Calculated properties

KLaSi4 in Pmmm, no. 47, +3% equibiaxial strain in (100) by DFT (PBE) -> volume 24.0 Å³ per atom
Cd3SeTe2 in I-4m2, no. 119 by DFT (r2SCAN) -> volume 32.8 Å³ per atom
In2GaSb3 in I-4m2, no. 119, +3% equibiaxial strain in (001) by DFT (PBE) -> volume 35.3 Å³ per atom
SnGe9 in Imm2, +0.8% uniaxial strain along [001] by DFT (LDA) -> calculated band-gap energy 0.00 eV; vs experiment: Ge0.9Sn0.1 (alloy, Fd-3m): smallest direct gap 0.53 eV (film, 59 nm, 82 K, photovoltage spectroscopy)
zincblende MnN in F-43m, no. 216, +2% equibiaxial strain in (110) by DFT (PBEsol) -> calculated density 6.135 g/cc, average nearest-neighbor distance ⟨dNN⟩ 1.818 Å, minimum first-shell distance around N 1.818 Å, longest N bond length in the first coordination shell 1.833 Å, out-of-plane strain normal to (110) -3.604 %
TaWS3Se, sheet, -1% uniaxial strain in its plane, at right angles to a shortest lattice vector by RPBE -> density of electronic states g(E) within roughly 0.2 eV on either side of the Fermi level 0.492 states/eV per atom
Ge2InSb3Se8 in C222, no. 21 by DFT (PBE) -> density of electronic states g(E) within roughly 0.4 eV on either side of the Fermi level 0.267 states/eV per atom
Ag8Cu7Al in P3m1, +1.5% uniaxial strain along [11-20] by DFT (PBE) (remark: doubtful) -> density of electronic states g(E) within roughly 0.4 eV on either side of the Fermi level 0.292 states/eV per atom
Rb4PtPdF12 in R-3m, no. 166, at p = 6 GPa by HSE06@PBE -> calculated band-gap energy 3.74 eV
InTe in P63/mmc, no. 194 by PBEsol+D3(BJ) -> lowest Γ-point phonon frequency excluding acoustic modes (imaginary reported as negative) 16.18 cm-1
GaCrP in P-62m, no. 189, uniaxially strained by +1.6% along [1-100], zero transverse strain by RPBE -> density of electronic states g(E) within roughly 0.2 eV on either side of the Fermi level 0.718 states/eV per atom, spin polarization ratio near the Fermi energy -3.19 %, max. atomic spin moment ms 0.932 μB
Si2CGe in Pmn21, no. 31, biaxially strained by +1.5% in the (001) plane, cell otherwise fixed by DFT (PBEsol) -> density of electronic states g(E) within roughly 0.2 eV on either side of the Fermi level 0.127 states/eV per atom, strain energy per atom 5.332 meV per atom, mean in-plane normal stress in the tension-positive convention 4.023 GPa
HfWO5 in Pm, no. 6 by DFT (PBEsol) -> enthalpy of formation -2.67 eV atom⁻¹
RuCo in C2/m, no. 12 by DFT (PBE) -> unit-cell parameter a 9.379 Å, cell length b 2.647 Å, unit-cell edge length c 4.471 Å, calculated density 10.83 g/cc, average nearest-neighbor distance ⟨dNN⟩ 2.539 Å, conventional-cell β 117.8 deg
InAlO3 in Pm-3m by DFT (PBE) -> polycrystalline Poisson's ratio ν (Hill average) 0.299, polycrystalline P-wave velocity 6.886 km s⁻¹, shear sound speed (polycrystalline) 3.687 km s⁻¹, Debye temperature ΘD from the average sound velocity 564.7 K
low cristobalite (SiO2) by BKS (force field) -> ΔE relative to I4/mmm -54.64 meV per atom
MgNbMo2 in P2/m, no. 10 by DFT (r2SCAN) -> volume 16.8 Å³ per atom
β-NaS in P63/mmc, no. 194 by DFT (PBEsol) -> hole effective mass (harmonic mean over directions) 0.905 mₑ
ordered TiS0.5Se1.5 in P-3m1, no. 164, P-3m1-ordered, unlike-pair fraction 12% by r2SCAN+rVV10 -> density of electronic states g(E) within roughly 0.4 eV on either side of the Fermi level 0.251 states/eV per atom
NbP in I41md, no. 109, under uniaxial strain of +1% in the [001] direction by DFT (PBEsol) -> calculated band-gap energy 0.00 eV; vs experiment: unstrained NbP (non-centrosymmetric tetragonal, I41md): band gap 0 eV (metallic, no gap)
ordered HTa0.5Nb0.5O3 in R-3, no. 148 by SevenNet-l3i5 (machine-learned potential) -> enthalpy of formation -1.91 eV atom⁻¹
Hf4Co7Ge6 in Im-3m, no. 229 by PET-OMat-S (machine-learned potential) -> volume 14.2 Å³ per atom
KYHf2O6 in Fm-3m, no. 225 by DFT (PBE) -> volume 14.0 Å³ per atom
CoTiNi2Ge4 in Pm, no. 6 by DFT (PBE) -> volume 14.8 Å³ per atom
ordered In1.5Ga0.5O3 in R3, no. 146 by DFT (PBEsol) -> me* 0.16 mₑ
DyBi2O4I in P4/mmm, no. 123 by DFT (PBE) -> calculated density 8.408 g/cc, average nearest-neighbor distance ⟨dNN⟩ 2.459 Å, unit-cell parameter a 3.951 Å, unit-cell edge length c 9.757 Å, mean I-site bond distance (CN = 20) 3.863 Å; vs experiment: a = 3.906, c = 9.562 Å (diffraction)
FeB-type TiSi in Pnma, -0.8% uniaxial strain along [010] by DFT (r2SCAN) -> volume 14.7 Å³ per atom
V2CrB2 in P4/mbm by DFT (PBE) -> unit-cell parameter a 5.640 Å, unit-cell edge length c 3.003 Å
Y4O4SeTe in C2/m, no. 12, at the lattice parameters of Sb4O4SeTe by DFT (PBEsol) -> calculated band-gap energy 1.24 eV
YRe2SiC in Cmcm, no. 63, +1% equibiaxial strain in (001) by DFT (PBE) -> longest Re bond length in the first coordination shell 1.950 Å, out-of-plane strain normal to (001) -0.976 %
cotunnite (PbCl2) in Pnma, +2.25% biaxial strain in the (010) plane by SCAN (remark: doubtful) -> hole effective mass (harmonic mean over directions) 2.620 mₑ
Ni4AgZn5 in P4/mmm, no. 123, under uniaxial strain of -1.5% in the [110] direction by PET-OMat-S (machine-learned potential) -> strain energy per atom 0.634 meV per atom, tension-positive uniaxial stress -1.148 GPa